## zinc-blende CdTe, +0.8% axial strain in the [110] direction
r²SCAN results
remark: without LO-TO splitting
highest phonon wavenumber at q = 0 (without LO–TO splitting): 136 cm^-1
experimental value: unstrained CdTe (F-43m): highest zone-centre phonon = 141 cm⁻¹ (Raman scattering)

## PtGe in #198
HISS results
remark: without LO-TO splitting
highest phonon wavenumber at q = 0 (without LO–TO splitting): 198 cm^-1

## SnGe3SeTe3 in #6
rVV10 results
remark: without LO-TO splitting
highest phonon wavenumber at q = 0 (without LO–TO splitting): 194 cm^-1

## InGaS3 in #36, -1% axial strain in the [100] direction
r²SCAN+D3(BJ) results
remark: without LO-TO splitting
highest phonon wavenumber at q = 0 (without LO–TO splitting): 394 cm^-1

## Cu5S2SeTe2 in #160
PET-OMat-S (machine-learned potential) results
remark: without LO-TO splitting
highest phonon wavenumber at q = 0 (without LO–TO splitting): 325 cm^-1

## Pb2CuS3 in #71
SevenNet-l3i5 (machine-learned potential) results
remark: without LO-TO splitting
highest phonon wavenumber at q = 0 (without LO–TO splitting): 253 cm^-1

## HfSn3SSe7 in #156, +2.4% equibiaxial strain in (0001)
r²SCAN+D3(BJ) results
remark: without LO-TO splitting
highest phonon wavenumber at q = 0 (without LO–TO splitting): 302 cm^-1

## HfZr2Ru3 in #123, -1.5% axial strain in the [001] direction
r²SCAN results
remark: without LO-TO splitting
highest phonon wavenumber at q = 0 (without LO–TO splitting): 273 cm^-1

## InGa4AlSb6 in #156
PET-MAD-S 1.6 (machine-learned potential) results
remark: without LO-TO splitting
highest phonon wavenumber at q = 0 (without LO–TO splitting): 320 cm^-1

## Si2Ge3C in #44
SevenNet-0 (machine-learned potential) results
remark: doubtful: it relaxed to a cell whose proportions differ from the given one's by over 8%; without LO-TO splitting
highest phonon wavenumber at q = 0 (without LO–TO splitting): 596 cm^-1

## spinel Ni2GeO4, -2% equibiaxial strain in (001)
r²SCAN results
remark: without LO-TO splitting
highest phonon wavenumber at q = 0 (without LO–TO splitting): 761 cm^-1

## BaLi2AlS4 in #23
GGA-PBEsol results
remark: without LO-TO splitting
highest phonon wavenumber at q = 0 (without LO–TO splitting): 410 cm^-1

## Tl2PdHgF6 in #12
r²SCAN results
remark: without LO-TO splitting
highest phonon wavenumber at q = 0 (without LO–TO splitting): 499 cm^-1

## MgScCu4 in F-43m, +1% uniaxial strain along [111]
r²SCAN results
remark: without LO-TO splitting
highest phonon wavenumber at q = 0 (without LO–TO splitting): 297 cm^-1

## Nb3CuAu2Zn6 in Cmmm, -3.6% uniaxial strain along [010]
r²SCAN results
remark: without LO-TO splitting
highest phonon wavenumber at q = 0 (without LO–TO splitting): 242 cm^-1

## Zr2SiAsTe2 in #115, +1.5% equibiaxial strain in (001)
r²SCAN+D3(BJ) results
remark: without LO-TO splitting
highest phonon wavenumber at q = 0 (without LO–TO splitting): 343 cm^-1

## 4H-SnS2, +2% equibiaxial strain in (0001)
rev-vdW-DF2 results
remark: without LO-TO splitting
highest phonon wavenumber at q = 0 (without LO–TO splitting): 330 cm^-1
experimental value: unstrained SnS2 (P-3m1): highest zone-centre phonon = 339 cm⁻¹ (single crystal, room-temperature far-infrared reflectivity)

## Rb2CaMgBi2 in P-4m2
r²SCAN+D3(BJ) results
remark: without LO-TO splitting
highest phonon wavenumber at q = 0 (without LO–TO splitting): 211 cm^-1

## TaPtIn in #216
PET-OMat-S (machine-learned potential) results
remark: without LO-TO splitting
highest phonon wavenumber at q = 0 (without LO–TO splitting): 180 cm^-1

## TaIrNi in #44
r²SCAN results
remark: without LO-TO splitting
highest phonon wavenumber at q = 0 (without LO–TO splitting): 216 cm^-1

## LuCoSi in #129
r²SCAN results
remark: without LO-TO splitting
highest phonon wavenumber at q = 0 (without LO–TO splitting): 374 cm^-1

## RuNO2F6 in #65, under 3 GPa
r²SCAN+D3(BJ) results
remark: without LO-TO splitting
highest phonon wavenumber at q = 0 (without LO–TO splitting): 2458 cm^-1

## Mg6Ag2Pd in #164
MACE-MPA-0 (machine-learned potential) results
remark: without LO-TO splitting
highest phonon wavenumber at q = 0 (without LO–TO splitting): 258 cm^-1

## AlGaTe3 in #36
rVV10 results
remark: without LO-TO splitting
highest phonon wavenumber at q = 0 (without LO–TO splitting): 262 cm^-1